| Compound | Symmetry | Case | Method | Remark | Result | experiment |
|---|---|---|---|---|---|---|
| CaSnSr | Pnma | (010) surface, against: InP | r2SCAN+rVV10 | - | ionization energy (IE) calculated with a semilocal XC functional 3.38 eV; electron affinity χ from a semilocal functional 2.86 eV | - |
| CuAu-ordered GaAlAs2 | P-4m2 | - | the study of doping limits (r2SCAN+rVV10, against HSE06's band edges) | - | E_pin(p-type) − E_VBM -0.50 eV; n-type Fermi-level pinning position below the conduction band edge -0.23 eV | - |
| AlEuPd₂ | Pnma | - | r2SCAN | - | atomic volume 19.4 A^3/atom | - |
| CuZn2AlSe4 | I-4 | - | HSE06 | - | calculated band-gap energy 2.20 eV | - |
| wurtz-kesterite Cu₂Se₄SiZn | - | - | the study of doping limits (r2SCAN+rVV10, against HSE06's band edges) | - | n-type Fermi-level pinning position below the conduction band edge 1.25 eV; E_pin(p-type) − E_VBM 0.18 eV | - |
| Ti3Bi | Cmcm | - | r2SCAN | - | ΔHf -0.15 eV atom⁻¹ | - |
| Ag₂BaS₄Si | I222 | - | r2SCAN | - | calculated band-gap energy 1.38 eV | Ag2BaS4Si (tetragonal, I-42m): band gap = 2.2 eV |
| fcc Ir | - | (111) surface | the study of adsorption in BEEF-vdW (on RPBE's structures) | - | BEEF-vdW ensemble uncertainty in the H adsorption energy 0.07 eV; BEEF-vdW ensemble uncertainty in the O adsorption energy 0.15 eV; BEEF-vdW ensemble uncertainty in the adsorption energy difference between H and O 0.12 eV | - |
| Ba₂MoO₆Y | Fm3̄m | - | r2SCAN | - | magnetic moment 0.10 μB per atom | - |
| In₂O₄Sr | Pnma | - | an optimally tuned hybrid with spin-orbit coupling | - | calculated band-gap energy 4.05 eV | band gap = 3.6 eV (tunnel structure) |
| inverse Heusler AlCoFe₂ | - | - | r2SCAN | - | maximum on-site magnetic moment 2.76 μB; saturation magnetisation μ_0M_s 1.54 T; magnitude of the spin polarization at the Fermi level 56 %; energy of the lowest non-ferromagnetic order relative to the ferromagnetic state 100 meV per magnetic atom | - |
| AgZnB4C16N16 | C2/m | (100) surface | r2SCAN+rVV10 | - | surface energy σ 0.33 J/m² | - |
| GeSc₂Te₄ | C2/m | - | PBEsol | - | average surface energy of the equilibrium crystal shape 0.28 J/m²; surface area fraction of the dominant form on the equilibrium crystal shape 47 %; Wulff shape flatness 1.925; elongation of the Wulff polyhedron 1.31; sphericity of the equilibrium crystal shape 0.78; 5 nm particle formation energy -0.793 eV atom⁻¹ | - |
| BaCuFeO₅Y | P4mm | (100) surface | r2SCAN | - | surface energy σ 1.33 J/m² | - |
| 2H-TaSe2 | P63/mmc | - | optB88-vdW | - | atomic volume 22.8 A^3/atom | volume = 21.58 Å³/atom (diffraction) |
| Ba24AgMo7O48 | P-1 | - | r2SCAN | - | ΔHf -2.68 eV atom⁻¹ | - |
| La₃MgN | Pm3̄m | - | r2SCAN+rVV10 | - | D_calc 5.49 g/cc; decomposition energy ΔEd (compound minus competing phases) -34 meV/atom; cohesive energy per atom 4.59 eV atom⁻¹; DOS at EF 0.85 per eV per atom | - |
| RbCuTe3 | P-1 | (111) surface | r2SCAN+rVV10 | perhaps lowered by a distortion | surface energy σ 0.30 J/m² | - |
| cubic BaO₃Th | - | (110) surface | r2SCAN | may be polar | surface energy σ 2.27 J/m² | - |
| BiCaCr₂Mg₂₈O₃₂ | C2/m | - | r2SCAN+U | - | ΔHf -2.79 eV atom⁻¹ | - |
| ScAlO3 perovskite | Pnma | - | a search for hops corrected in HSE06 (with a learned potential, which alone relaxed some or all structures) | - | Em (H_i, 3D, HSE06) 0.661 eV | - |
| Sr5Ta4O15 | P-3c1 | - | derived from HSE06, and from the study of self-trapping (r2SCAN, with the carrier's self-interaction removed), with any spin-orbit correction | - | calculated band gap (including any spin-orbit correction) minus the self-trapped electron level depth 3.90 eV | - |
| SmCu3Fe4O12 | Im-3 | (110) surface | r2SCAN | - | E_ads(O) from r2SCAN 2.094 eV; adsorption energy of OOH calculated with the r²SCAN functional 3.63 eV; r²SCAN adsorption energy difference ΔE_O − ΔE_OOH -1.53 eV | - |
| alpha-PbO2-type SnO2 | Pbcn | interstitial Cl | the study of a defect (r2SCAN, against HSE06's band edges) | - | ΔHf of the defect at EF = E_VBM + Eg/2 in its most favorable growth limit 5.32 eV; interstitial formation energy at mid-gap (elemental reference) 4.12 eV | - |
| MgSi₁₆Zr₁₅ | Cm | - | r2SCAN | - | magnetic moment 0.00 μB per atom | - |
| Ga₂₄Nb₇Pb | P4/mmm | (111) surface | r2SCAN | - | surface energy σ 0.81 J/m² | - |
| CeNPRu | P4/nmm | - | r2SCAN | - | bulk modulus 112 GPa | - |
| chalcopyrite As₂BeSi | I4̄2d | - | evGW0 from r2SCAN | - | minimum vertical QP gap in eigenvalue-only self-consistent GW with fixed W (evGW0) 2.01 eV | - |
| RhRu₅ | Cm | isolated Zn impurity | r2SCAN | - | enthalpy of solution of Zn 0.15 eV; enthalpy of solution of Zn at saturation 0.99 eV; V(cell with one Zn solute) − V(pristine cell) 0.4 Å3 | - |
| Ti2NiAl3 | P63/mmc | (10-11) surface | r2SCAN | - | surface energy σ 1.99 J/m² | - |
| beta-SiZr | - | isolated Lu impurity | r2SCAN | - | enthalpy of solution of Lu -1.61 eV; enthalpy of solution of Lu at saturation 0.07 eV; V(cell with one Lu solute) − V(pristine cell) 3.2 Å3 | - |
| Ni5Zn | Cmmm | (131) surface | r2SCAN | - | work function 4.83 eV | - |